First-principles data

α-quartz-type GaAsO4 (space group P3121)
functional: vdW-DF-cx
ΔE_f: -1.54 eV atom⁻¹
expt.: formation enthalpy -240.6 kcal/mol (298 K)

chalcopyrite SnZnAs2
functional: HSE06+D3
calculated minimum direct energy gap: 0.91 eV
expt.: band gap 0.7 eV (polycrystal, thermal gap from Arrhenius slope of high-temperature conductivity)

hexagonal FeGe
functional: LDA
cell parameter a: 4.864 angstrom
c: 3.914 angstrom
expt.: a = 4.995, c = 4.053 Å (hexagonal B35 (CoSn-type) kagome, undistorted 1x1x1, single crystal, 300 K, single-crystal X-ray diffraction)

Cr2MgO4 (space group Cmcm, no. 63)
functional: optB86b-vdW
calculated minimum direct energy gap: 1.52 eV
expt.: Cr2MgO4 (Fd-3m): band gap 3.1 eV (nanostructure)

C14 Mn2Nb
functional: rev-vdW-DF2
remark: in its own antiferromagnetic order
net magnetic moment μ: 0.00 Bohr magnetons per atom

corundum-type Ta2Mg4O9
functional: HSE06
highest phonon frequency as q → 0 including the nonanalytic term: 830 cm^-1

NiMn (space group P4/mmm, no. 123)
functional: HSEsol
ΔE_f: -0.44 eV atom⁻¹

double perovskite NbYbSr2O6
functional: r2SCANh
ΔE_f: -3.34 eV atom⁻¹

ScSmO3 (space group Pnma, no. 62)
functional: revPBE
elastic stiffness constant C33: 267 GPa
elastic stiffness constant C44: 78.0 GPa
elastic stiffness constant C66: 95.0 GPa

Na (space group Im-3m)
functional: optB86b-vdW
shear modulus (isotropic average): 2.57 GPa
tensile modulus (isotropic): 6.95 GPa
orientation-averaged Poisson's ratio: 0.353
elastic stiffness constant C11: 8.6 GPa
elastic stiffness constant C12: 7.5 GPa
elastic stiffness constant C13: 7.5 GPa
expt.: shear modulus 2.52 GPa (bcc), Young's modulus 6.8 GPa (bcc), Poisson's ratio 0.34 (bcc, 298 K), C11 7.6 GPa (single crystal), C12 6.1 GPa (single crystal, 300 K)

KBO2 (space group R-3c)
functional: BEEF-vdW
volume: 15.2 Å³/atom
expt.: volume 14.37 Å³/atom (diffraction)

K3B6O10Cl (space group R3m, no. 160)
functional: BEEF-vdW
volume: 13.6 Å³/atom
expt.: volume 12.99 Å³/atom (296 K, diffraction)

grossular (Al2Ca3Si3O12)
functional: BLYP
elastic stiffness constant C33: 277 GPa
elastic stiffness constant C44: 92.8 GPa
elastic stiffness constant C66: 92.8 GPa
expt.: C44 105 GPa (295 K, Brillouin scattering)

Fe2CoGa (space group F-43m)
functional: HSEsol
cell parameter a: 5.746 angstrom

Eu3S4 (space group I-43d, no. 220)
functional: rVV10
volume: 22.8 Å³/atom
expt.: volume 22.14 Å³/atom (diffraction)

potassium blue bronze (Mo10K3O30)
functional: HSE06+D3
ΔE_f: -1.91 eV atom⁻¹

EuZnGeS4 (space group Fddd)
functional: HSEsol
calculated energy band gap: 0.93 eV
expt.: EuZnGeS4 (orthorhombic, Fdd2): band gap 2.26 eV (single crystal)

MnNb2O6 (space group Pbcn)
functional: HSEsol
volume: 11.4 Å³/atom
expt.: volume 11.73 Å³/atom (diffraction)

Mn3B4 (space group Immm, no. 71)
functional: vdW-DF3-opt2
net magnetic moment μ: 0.29 Bohr magnetons per atom

AuTeI (space group P21/c, no. 14)
functional: SCAN
cell parameter a: 7.555 angstrom
cell parameter along the b axis: 7.752 angstrom
c: 7.252 angstrom
unit cell parameter beta: 105.44 degrees
expt.: a = 7.313, b = 7.624, c = 7.255 Å (crystal structure determination, on the paper's own axes)

defect chalcopyrite In2HgSe4, geometry optimized at the r²SCAN+rVV10 level
functional: G0W0 from r2SCAN, plus r2SCAN's shift by spin-orbit coupling
calculated energy band gap: 1.52 eV
expt.: band gap 1.45 eV

scheelite-type PbWO4 (space group I41/a), on the r2SCAN structure
functional: TASK
calculated energy band gap: 4.28 eV
expt.: optical gap 4.2 eV (room-temperature reflectance maximum)

Sc2CdS4 thiospinel
functional: RPBE
volume: 23.4 Å³/atom

Fe2SiO4 (space group Pnma, no. 62)
functional: MS2
shear modulus (isotropic average): 94.7 GPa
tensile modulus (isotropic): 243 GPa
orientation-averaged Poisson's ratio: 0.283
elastic stiffness constant C11: 280 GPa
elastic stiffness constant C12: 123 GPa
elastic stiffness constant C13: 134 GPa
expt.: shear modulus 50.7 GPa (fayalite (olivine), single crystal, 298 K, isotropic average from single-crystal moduli, resonance), Young's modulus 141 GPa (296 K, from the bulk modulus and Poisson's ratio measured by Chung), Poisson's ratio 0.336 (300 K, isotropic, derived from measured elastic moduli)

tetragonal USi2
functional: r2SCAN+rVV10
net magnetic moment μ: 0.80 Bohr magnetons per atom

Bi2Cs3I6Cl3 (space group P-3m1, no. 164), geometry optimized at the r²SCAN+rVV10 level
functional: G0W0 and the Bethe-Salpeter equation, for the lowest exciton, which may be dark or indirect
calculated E_g (optical): 3.19 eV
expt.: optical gap 2.07 eV

fcc YH2
functional: LDA
ΔE_f: -0.89 eV atom⁻¹
expt.: formation enthalpy -225 kJ/mol

rhombohedral Sb2Te3 (space group R-3m)
functional: BLYP
remark: it relaxed far from the starting structure
high-frequency dielectric constant: 14.9
expt.: electronic permittivity 32.5 (along c)

LBO (LiB3O5)
functional: BLYP
volume: 9.4 Å³/atom
expt.: volume 8.98 Å³/atom (173 K, diffraction)

Sn3Ce (space group Pm-3m, no. 221)
functional: revPBE+D3
remark: in its own antiferromagnetic order
net magnetic moment μ: 0.00 Bohr magnetons per atom

o-MnTbO3, structure optimized with r2SCAN+U
functional: HSE06
remark: on the structure from r²SCAN+U, of the electrons alone, at long wavelengths
optical refractive index: 2.23
optical birefringence: 0.0853

orthorhombic CaZrO3 (space group Pnma)
functional: B3LYP
volume: 13.1 Å³/atom
expt.: volume 12.87 Å³/atom (diffraction)